Compound	Space group	System	Theory	Remark	Result	experiment
ZnTi6Si	P-6m2	-	PET-OMat-S (machine-learned potential)	without LO-TO splitting	highest-frequency Γ mode without LO–TO splitting 320 1/cm	-
Si	Ia-3	-1% equibiaxial strain in (111)	DFT-LDA	-	cell volume per atom 17.5 Å³ per atom	unstrained Si (Ia-3): volume 18.26 Å³/atom (diffraction)
Na2HgSnSe2S2	C2	-	SevenNet-0 (machine-learned potential)	-	formation energy per atom -0.65 eV per atom	-
Be2Cd3SeTe4	I-4m2	-	DFT (PBEsol)	-	effective mass of electrons 0.10 mₑ	-
BeMg3O4	P63mc	-	DFT (r2SCAN)	-	isotropic average of the lattice thermal conductivity tensor at 300 K 31.39 W m⁻¹ K⁻¹; κ_L perpendicular to c at 300 K 28.43 W m⁻¹ K⁻¹; lattice thermal conductivity parallel to c (300 K) 37.30 W m⁻¹ K⁻¹; lattice thermal conductivity (κ_xx + κ_yy + κ_zz)/3 at 300 K with one isotope per element 32.40 W m⁻¹ K⁻¹	-
B20 RuGe	P213	-1% [111] uniaxial strain	BEEF-vdW	-	cell volume per atom 14.6 Å³ per atom	-
RuYNaH6	F-43m	-2.4% equibiaxial strain in (111)	DFT (r2SCAN)	-	strain energy 5.444 meV atom⁻¹; mean in-plane stress σ_∥ (positive = tensile) -3.984 GPa	-
SrAc2S2H4	I4/mmm	-	SOGGA	-	formation energy per atom -1.24 eV per atom	-
Cs2N3I	P4/mbm	-	hybrid DFT (HSE06)	-	cell volume per atom 31.4 Å³ per atom	-
Y2GeO5	Cmc21	+1% biaxial strain in the (001) plane	DFT (r2SCAN)	without LO-TO splitting	highest-frequency Γ mode without LO–TO splitting 827 1/cm	-
Zr3S4Te2	P3m1	-2% equibiaxial strain in (0001)	r2SCAN+D3(BJ)	-	perpendicular strain ε_⊥ along the (0001) normal 0.897 %	-
K2Cs2OAt2	I4/mmm	-	DFT (r2SCAN)	-	effective mass of electrons 0.31 mₑ	-